Computed values

Crystal  Symmetry  Case  measured  Theory  Remark  Result
wurtzite aluminum monophosphide (11-20)  -  17.4 Å film  -  LDA  -  ionization potential (IP) 5.8 eV
TlGaPAs (11-20)  P3m1  6.1 Å film  -  LDA  -  electron affinity (EA) 4.9 eV
WTiC2 (11-20)  R-3m  6.1 Å film  -  PBEsol  -  mean NN distance 2.053 Å; film thickness measured between the outermost atomic centers 4.627 Å; shortest interatomic distance 1.999 Å
PbMgSe2  R-3m  -  -  PBE  -  calculated VBM–CBM gap 0.8 eV
rhenium (0001)  P63/mmc  4.5 Å film  -  r2SCAN  doubtful: it includes the strain energy of another functional's geometry  E_surf 2.7 J/m²
Cd2SnS3  P21/m  -  -  r2SCAN  doubtful: the gap is so narrow that the bands may be inverted  orientationally averaged effective hole mass (harmonic average) 0.589 m_e
CuPt-type PtAg (10-10)  -  6.5 Å film  -  PBE  -  DOS near EF (about ±0.2 eV) 0.617 states/eV per atom
ordered K1.5Na1.5BS3  P-1  neutral B-on-S antisite defect (B_S) (site 1 of 3), 28-atom cell  -  PBEsol  -  net μ_spin per cell 1 μB; maximum site-projected spin moment 0.075 μB
CsVF4  P-62m  -  -  PBEsol  -  formation energy per atom -2.9 eV/atom
Na4SiGeS5O  Cm  -  -  PBE  -  ρ 2.196 g cm⁻³; mean NN distance 2.247 Å; cell length a 7.393 Å; b lattice parameter 13.29 Å; c-axis length 5.693 Å; interaxial angle β in the conventional cell 93.68 °
ordered Si0.5Ge0.5 (010)  Cm  5.9 Å film, hydrogen-capped  -  PBE0@PBE  -  ionization potential (IP) 5.5 eV
In3Cu5O4 (100)  P2  9.0 Å film  -  PW91  -  DOS near EF (about ±0.2 eV) 0.072 states/eV per atom
Hf2N2O  C2/m  (100) surface, 4.4 Å film  -  r2SCAN  -  ionization potential (IP) 5.0 eV
AlIn3Se4  P1  -  -  r²SCAN+D4  -  average volume per atom 27 Å3/atom
Li2GeO3  Cmc21  F substituting for O (4-fold site), 1 in 18  undoped Li2GeO3 (Cmc21): optical gap 6.0 eV  PBE  -  calculated widest DOS gap near the Fermi level EF 1.991 eV; calculated highest occupied to lowest unoccupied eigenvalue gap 0.383 eV
MgCuCr4Se8  F-43m  -  -  PBE  doubtful  DOS near EF (about ±0.4 eV) 0.285 states/eV per atom; spin polarization P close to the Fermi level 75.21 %
ordered ZnSe0.25S0.75  P-43m  -  -  revPBE  -  average volume per atom 21 Å3/atom
BaH2GeO4  I-42d  -  -  PBEsol  doubtful  orientationally averaged effective hole mass (harmonic average) 4.130 m_e
ordered Cs0.8Rb0.2F (010)  C2/m  6.4 Å film  -  PBE  -  ionization potential (IP) 4.9 eV
HgZn2Se3  Imm2  -  -  RPBE  doubtful: it includes the strain energy of another functional's geometry  formation energy per atom -0.4 eV/atom
lanthanum orthoniobate  I41/a  -  -  MACE-MPA-0 (machine-learned potential)  -  formation energy per atom -3.3 eV/atom
W3GeSi5 (010)  Fmm2  20.5 Å film  -  LDA  doubtful: it includes the strain energy of another functional's geometry  E_surf 2.8 J/m²
rock-salt MgSe  Fm-3m  neutral Se vacancy, 32-atom cell  undoped MgSe (zincblende, F-43m): band gap 4.0 eV  PBE+D3(BJ)  -  calculated widest DOS gap near the Fermi level EF 0.619 eV; calculated highest occupied to lowest unoccupied eigenvalue gap 0.619 eV
Si3C2Ge  I-4m2  -  -  r²SCAN+rVV10  -  DOS near EF (about ±0.4 eV) 0.151 states/eV per atom
ordered Hf0.5Ti0.5S2  Pc  S-site Cl (Cl_S) (site 4 of 4), 1 in 16  -  r2SCAN  -  cell length a 6.014 Å; b lattice parameter 6.197 Å; c-axis length 6.245 Å; mean dopant–neighbour distance over the 3 closest atoms 2.591 Å; ΔV_atom/V_atom 0.404 %
ordered Sc0.5Al0.5N  P3m1  N-site C (C_N) (next to 3 Al and 1 Sc), 1 in 18  -  PBE  -  maximum site-projected spin moment 0.323 μB
magnesium monoxide (001)  -  12.5 Å film  MgO (Fm-3m): ionisation energy 6.7 eV (MIES)  PBEsol  -  ionization potential (IP) 5.2 eV
rutile germanium oxide (100)  -  6.7 Å film  -  MACE-MPA-0 (machine-learned potential)  -  E_surf 0.9 J/m²
rucklidgeite (PbBi2Te4)  R-3m  2D sheet, 1 layer  -  rev-vdW-DF2  -  ionization potential (IP) 5.6 eV
HfTi2N3 (10-10)  P-3m1  5.4 Å film  -  PBE  -  DOS near EF (about ±0.2 eV) 0.522 states/eV per atom
Sc6In2CN  Fm-3m  -  -  PBE  -  DOS near EF (about ±0.4 eV) 0.349 states/eV per atom
full-Heusler Co2FeSi (110)  -  3.9 Å film  -  PBEsol  -  mean NN distance 2.356 Å; film thickness measured between the outermost atomic centers 2.165 Å; shortest interatomic distance 2.353 Å